DFT results

DFT-PBEsol predicts that wurtzite BN has a unit-cell edge length a of 2.542 Å, a unit-cell edge length c of 4.205 Å, a ρ_calc of 3.502 g/cm3, an average nearest-neighbor distance ⟨dNN⟩ of 1.560 Å, a minimum first-shell distance around B of 1.560 Å and a longest B bond length in the first coordination shell of 1.575 Å. In experiments on it, a = 2.55, c = 4.215 Å (wurtzite (B4), X-ray powder diffraction) and the density is 3.47 g/cm³ (wurtzite, calculated from X-ray data).
DFT (LDA) gives MgZnO2 (R-3m) a volume of 9.2 Å^3/atom.
DFT (LDA) predicts that In3GaP4 (P-43m) has a calculated band-gap energy of 0.80 eV. Experimentally, In0.75Ga0.25P (P63mc) has a band gap of 1.6 eV (nanostructure, 10 K, photoluminescence assigned to band-to-band emission).
DFT-PBEsol gives VNbN2 (P-6m2) (at the lattice parameters of HfNbN2) a bulk resistivity × MFP, basal plane of 19.63 10⁻¹⁶ Ω m² and a ρλ along the c-axis of 15.40 10⁻¹⁶ Ω m².
DFT-HSE06 predicts that fluorite CdF2 (Fm-3m) has a calculated lowest direct band-gap energy E_dir of 5.788 eV. When it is measured, the smallest direct gap is 8.7 eV.
SevenNet-0 (machine-learned potential) predicts that RuAgCu2 (P3m1) (remark: without LO-TO splitting) has a top zone-centre optical mode of 239 cm⁻¹.
DFT-PBEsol gives Ni3Si (Pm-3m) a B0 of 239 GPa.
DFT-PBEsol predicts that HfTaCN (P3m1) has a bulk resistivity × MFP, basal plane of 28.43 10⁻¹⁶ Ω m² and a ρλ along the c-axis of 11.90 10⁻¹⁶ Ω m².
DFT-PBEsol gives AuCu3-type YIn3 (remark: without LO-TO splitting) a top zone-centre optical mode of 166 cm⁻¹.
RPBE gives VWCS (R3m) a volume of 12.6 Å^3/atom.
DFT-PBEsol predicts that ScGaN2 (P3m1) (ε_biax = +3% in the (0001) plane) has a unit-cell edge length a of 3.459 Å, a unit-cell edge length c of 4.985 Å, a ρ_calc of 4.587 g/cm3, an average nearest-neighbor distance ⟨dNN⟩ of 1.998 Å, a minimum first-shell distance around Ga of 1.949 Å and a longest Ga bond length in the first coordination shell of 2.044 Å.
BLYP gives RbO3Br (R3m) (ε_biax = +1% in the (0001) plane) (remark: doubtful: it relaxed to a cell whose proportions differ from the given one's by over 8%) a calculated band-gap energy of 3.49 eV.
HSE06@PBE predicts that tetragonal SiS2 (I-42d) (on the lattice of GeS2) has a calculated band-gap energy of 4.30 eV.
DFT-PBEsol gives TiAgRu2 (I-4m2) a N(E) within ~0.2 eV of EF of 1.012 states/eV per atom, an average vF of 2.586 10⁵ m/s, a Hill shear modulus of 91.55 GPa, a Young's modulus (Voigt–Reuss–Hill average) of 241.9 GPa, a C11 of 283.6 GPa and a C12 of 211.6 GPa.
DFT-HSE06 gives half-Heusler ScNiSb (F-43m) (+1% biaxial strain in the (111) plane) a calculated band-gap energy of 0.32 eV. Experimentally, unstrained ScNiSb (F-43m) has a band gap of 0.38 eV (Arrhenius fit of resistivity).
DFT-PBEsol gives CuAu-ordered GaAlN2 (ε_biax = -1% in the (001) plane) a unit-cell edge length a of 3.112 Å, a unit-cell edge length c of 4.474 Å, a ρ_calc of 4.780 g/cm3, an average nearest-neighbor distance ⟨dNN⟩ of 1.903 Å, a minimum first-shell distance around Ga of 1.943 Å and a longest Ga bond length in the first coordination shell of 1.943 Å.
DFT-PBEsol predicts that defect chalcopyrite ZnAl2Se4 has a ρ_calc of 4.380 g/cm3, an average nearest-neighbor distance ⟨dNN⟩ of 2.414 Å, a unit-cell edge length a of 5.519 Å, a unit-cell edge length c of 10.83 Å and an avg. NN distance at the Zn site (4 neighbors) of 2.457 Å. Experimentally, it has a density of 4.37 g/cm³ (chalcopyrite type) and a = 5.556, c = 10.89 Å (powder X-ray diffraction).
WC gives CsRbO6Br2 (R3m) a ΔHf of -0.86 eV/atom.
AM05 gives α-Al (ε_biax = +1.6% in the (111) plane) a bulk resistivity × MFP, basal plane of 4.926 10⁻¹⁶ Ω m², a ρλ along the c-axis of 5.302 10⁻¹⁶ Ω m², an energy relative to the unstrained structure of 3.647 meV atom⁻¹ and an average in-plane stress (tensile positive) of 2.428 GPa.
PET-OMat-S (machine-learned potential) predicts that TiTaCu2 (P4/mmm) has a C44 of 78.61 GPa and a Poisson's ratio (Voigt–Reuss–Hill average) of 0.383.
DFT-PBEsol gives NbAs (I41md) (at 10 GPa) (remark: without LO-TO splitting) a top zone-centre optical mode of 300 cm⁻¹. Experimentally, NbAs (non-centrosymmetric body-centred tetragonal (NbAs type), I41md) at ambient pressure has a highest zone-centre phonon of 268.2 cm⁻¹ (single crystal, 300 K, polarized micro-Raman).
PET-OMAD-S (machine-learned potential) predicts that TaWMo2 (Cmm2) has a Hill shear modulus of 87.82 GPa, a Young's modulus (Voigt–Reuss–Hill average) of 235.6 GPa, a Poisson's ratio (Voigt–Reuss–Hill average) of 0.341, an aggregate compressional wave velocity VP of 5.014 km s⁻¹, a transverse elastic wave velocity in the polycrystal of 2.461 km s⁻¹ and a θD from the mean sound velocity of 327.0 K.
HSE06@PBE gives hexagonal CdTe a calculated band-gap energy of 1.50 eV. In experiments on CdTe (P63mc), the band gap is 1.47 eV (film, UV-Vis absorption).
DFT-r2SCAN predicts that Sc4Cu3Au (Im-3m) has a ΔHf of -0.43 eV/atom.
DFT-PBEsol gives YPd2In (Fm-3m) a ΔHf of -0.83 eV/atom.
TPSS gives HfSiC2 (P3m1) a directional harmonic mean hole mass ⟨1/mh*⟩⁻¹ of 0.900 m_0.
DFT-r2SCAN predicts that W4Al2CN (P-3m1) (remark: without LO-TO splitting) has a top zone-centre optical mode of 723 cm⁻¹.
PET-MAD-S 1.6 (machine-learned potential) predicts that stishovite (SiO2) has a volume of 7.8 Å^3/atom. Experiment gives it a volume of 7.77 Å³/atom (300 K, diffraction).
GFN1-xTB (tight binding) predicts that AlB3N4 (P-4m2) (ε_biax = -0.75% in the (100) plane) has an energy relative to the unstrained structure of 1.776 meV atom⁻¹ and an average in-plane stress (tensile positive) of -5.255 GPa.
PET-OMat-S (machine-learned potential) gives LaZn (Pm-3m) (ε_biax = -0.5% in the (110) plane) a volume of 26.4 Å^3/atom. As measured, unstrained LaZn (Pm-3m) has a volume of 26.37 Å³/atom (diffraction).
PET-OMAD-S (machine-learned potential) gives Rb4IBr3 (Pm-3m) a B0 of 13 GPa.
DFT-PBEsol gives SrMg2N2 (P-3m1) (ε_biax = -0.8% in the (0001) plane) an effective mass of electrons of 0.20 m_0.